Calculations on trigonal indium aluminum arsenide (In₅AlAs₆) [No. 156] with DFT (PBEsol) yield a volume of 27.3 Å³ per atom.

With r²SCAN+D3(BJ), we obtain for rhombohedral aluminum chloride (AlCl₃) [No. 148] (at 1.5 GPa) a volume of 20.8 Å³ per atom. Measurements on AlCl3 (C2/m) at ambient pressure find a volume of 22.09 Å³/atom (diffraction).

Calculations on rhombohedral strontium aluminum phosphide (SrAl₂P₂) [No. 166] with DFT (PBEsol) yield a volume of 22.4 Å³ per atom.

With DFT (PBEsol), we obtain for Co2B [I4/mcm] (at 8 GPa) a volume of 8.2 Å³ per atom. Measurements on Co2B (I4/mcm) at ambient pressure find a volume of 8.85 Å³/atom (diffraction).

With r2SCAN meta-GGA, we obtain for rhombohedral Y₂TeH₄ [No. 166] a volume of 13.8 Å³ per atom.

With B1WC, we obtain for ZnGaAlS2O2 [C2] (-1% biaxial strain in the (001) plane) a volume of 15.9 Å³ per atom.

With SCAN+rVV10, we obtain for W2PtPd3 [Pmm2] a volume of 14.6 Å³ per atom.

Calculations on orthorhombic Rb₂K₃AgO₂Te [No. 25] with SCAN+rVV10 yield a volume of 30.9 Å³ per atom.

Calculations on trigonal BaSi2 [P-3m1] (+0.75% biaxial strain in the (10-10) plane) with SOGGA yield a volume of 24.2 Å³ per atom. Experiment gives unstrained BaSi2 (P-3m1) a volume of 25.20 Å³/atom (diffraction).

With DFT (PBEsol), we obtain for WNbFe [Imma] a volume of 14.6 Å³ per atom.

With DFT (PBEsol), we obtain for monoclinic copper tungsten sulfide (CuWS₄) [No. 13] a volume of 16.7 Å³ per atom.

Calculations on rhombohedral ordered Sn₀.₁₂₅Si₀.₈₇₅ [No. 146] ((0001) plane strained biaxially by +4.5%) with MS2 yield a volume of 20.6 Å³ per atom.

With HSE06 hybrid DFT, we obtain for trigonal cesium lead fluoride (Cs₂PbF₆) [No. 164] (at 3 GPa) a volume of 18.6 Å³ per atom.

With LAK, we obtain for hexagonal Ta₄SnC₂P [No. 187] a volume of 15.0 Å³ per atom.

With DFT-LDA, we obtain for triclinic Sb₂AsBi₉ [No. 1] a volume of 32.2 Å³ per atom.

Calculations on rhombohedral calcium palladium silicide (Ca₂Pd₃Si) [No. 166] ((112̄0) plane strained biaxially by +2%) with r2SCAN meta-GGA yield a volume of 18.6 Å³ per atom.